Calculated properties

Task: estimate the r2SCAN+rVV10 result for Sn(SO4)I2 in P4/nmm.
Answer: quadrupole splitting of ¹¹⁹Sn 2.22 mm/s

Task: estimate the phonons alone in r2SCAN, at 300 K result for La₄As₃Te in Cmmm.
Answer: mean free path of electrons at 300 K in r2SCAN 12.5 nm

Q: What does r²SCAN give for Ga12P10Se2S in Imm2?
A: The calculated band gap is 1.74 eV.

Task: estimate the GGA-PBEsol result for Heusler ScNi₂Al.
Answer: phonon-limited resistivity at 300 K along the best direction 12.97 μΩ cm, ratio of the highest to the lowest resistivity by direction 1.00 and resistivity at 300 K of a square wire 8 nm wide 17.5 μΩ cm

Q: What does HSE06 give for In₂SiF₆ in P-3m1?
A: The calculated band gap is 4.71 eV.

As measured, AgI (F-43m) has a band gap of 2.82 eV (sphalerite, 300 K, direct).
Task: estimate the HSE06 result for AgI in F-43m.
Answer: calculated least direct gap 2.50 eV

Task: estimate the r²SCAN result for CaNi₂GeP in I4mm.
Answer: volume 15.2 Å³ per atom

Measurements on Li2Nd2Ti3O10 (I4/mmm) find a band gap of 3.65 eV (powder).
Task: estimate the HSE06 result for lithium neodymium titanium oxide (Li₂Nd₂Ti₃O₁₀) in P2₁/c (remark: 4f levels left out).
Answer: calculated least direct gap 3.96 eV

Q: What does r2SCAN+rVV10 give for GaGeS in R-3m?
A: The density-of-states mass of the electrons is 0.16 mₑ, the electron mass in the lightest direction is 0.17 mₑ, the electron mass in the heaviest direction is 0.18 mₑ, the electrons' distance to the next band at their edge is 1.06 eV, the density-of-states mass of the holes is 1.61 mₑ and the hole mass in the lightest direction is 0.26 mₑ.

Task: estimate the r²SCAN result for copper aluminum tantalum sulfide (Cu₂Al₃TaS₈) in R-3m.
Answer: formation energy -1.03 eV per atom

Q: What does r²SCAN give for silver yttrium sulfide (AgYS₂) in I4₁md?
A: The net magnetic moment is 0.00 μB per atom.

Q: What does r2SCAN+rVV10 give for Sn₃IrPO₄ in R3?
A: The density is 7.81 g/cm³, the energy above competing phases is -64 meV/atom and the cohesive energy is 5.27 eV/atom.

Q: What does r²SCAN give for TbFeN2 in P4/mmm?
A: The density is 8.57 g/cm³, the energy above competing phases is 23 meV/atom and the states at Fermi level is 0.08 per eV per atom.

Task: estimate the r²SCAN result for SrPd₂Zn₂ intermetallic in I4/mmm.
Answer: density 7.20 g/cm³, energy above competing phases 51 meV/atom, cohesive energy 3.15 eV/atom and states at Fermi level 0.31 per eV per atom

Task: estimate the r2SCAN+D4 result for rhodium telluride (RhTe₃) in C2/m.
Answer: density 7.51 g/cm³ and states at Fermi level 0.311 per eV per atom

When CdI2 (P63mc) is measured, the smallest direct gap is 3.8 eV (at an unstated temperature, by optical reflectivity, on a single crystal).
Q: What does HSE06 give for CdI₂ (cadmium(II) iodide) in R-3m?
A: The calculated least direct gap is 3.42 eV.

Q: What does r2SCAN+rVV10 give for BaCuSeF in P4/nmm?
A: The formation energy is -2.28 eV per atom.

Task: estimate the r²SCAN result for ScMgSn2 in P4/mmm.
Answer: resistivity at 300 K 21.2 μΩ cm

Task: estimate the r2SCAN+D4 result for AlGeTe in R-3m.
Answer: density 4.44 g/cm³

Q: What does r²SCAN give for BaGe₂ (barium digermanide) in Fd-3m?
A: The share of sunlight that a flat surface absorbs is 25 %, the plasmonic quality −ε1/ε2 at 633 nm is 0.98, the reflectance at 633 nm is 68 %, the transmittance of daylight through a film 10 nm thick is 35 %, the contrast of the reflectance between polarisations at 633 nm is 0 points and the ratio of the second-greatest to the greatest of the three principal plasma energies is 1.

Task: estimate the r2SCAN+rVV10 result for Bi₂SbSe₃ in P-3m1.
Answer: width of the hyperbolic range of photon energy 0.00 eV and plasmonic quality −ε1/ε2 at 633 nm 0.00

Task: estimate the r²SCAN result for silver sulfide (AgS₂) in Pa-3.
Answer: formation energy -0.08 eV per atom

Q: What does HSE06 give for sodium platinum oxide (Na₂PtO₃) in C2/m?
A: The calculated least direct gap is 3.39 eV.

Measurements on NaCdAs (Pnma) find a volume of 22.71 Å³/atom (diffraction).
Task: estimate the HSE06+D3 result for sodium cadmium arsenide (NaCdAs) in Pnma.
Answer: volume 21.2 Å³ per atom

Q: What does DD-r2SCANH with spin-orbit coupling give for copper zinc gallium sulfide (CuZn₂GaS₄) in Pmn2₁?
A: The excess of the least direct gap over the band gap by DD-r2SCANH is 0.00 eV.

In the lab, KTaO3 (phase not stated) shows a highest zone-centre phonon of 837 cm⁻¹ (12 K, LO4 mode, infrared).
Q: What does r²SCAN give for defect pyrochlore KTO?
A: The highest vibration at Γ, without the longitudinal shift is 881 cm⁻¹, the strongest Raman line between 120 and 400 cm⁻¹ is 348 cm⁻¹, the scattering efficiency of the strongest Raman line between 120 and 400 cm⁻¹ is 50.9 10⁻⁹ per cm and steradian, the scattering efficiency of all the Raman lines between 120 and 400 cm⁻¹, longitudinal ones aside is 80.9 10⁻⁹ per cm and steradian and the share of the strongest Raman line between 120 and 400 cm⁻¹ in the spectrum's area is 30 %.

Experimentally, YIr (Pm-3m) has a formation enthalpy of -132 kJ/mol (powder, direct synthesis calorimetry at 1473 K).
Q: What does LDA give for YIr intermetallic in Pm-3m?
A: The formation energy is -0.79 eV per atom.

Task: estimate the phonons alone in PBEsol, at 300 K result for Ti6Si2B in P-62m.
Answer: mean free path of electrons at 300 K 6.1 nm

Task: estimate the HSE06 result for sodium barium iridium hydride (NaBaIrH₆) in F-43m.
Answer: calculated band gap 4.55 eV

Q: What does r2SCAN+rVV10 give for europium tin fluoride (Eu₂SnF₆) in P-3m1?
A: The volume is 16.1 Å³ per atom.

Q: What does r2SCAN, from the Fermi surface give for Ta2B in I4/mcm?
A: The mean plasma frequency is 4.60 eV.

Q: What does r²SCAN give for cesium titanium sulfide (Cs₂TiS₃) in Cmcm?
A: The electronic permittivity is 4.64, the lowest optical vibration at Γ is 40 cm⁻¹, the highest vibration at Γ, with the longitudinal shift is 473 cm⁻¹ and the mean frequency of the polar vibrations is 108 cm⁻¹.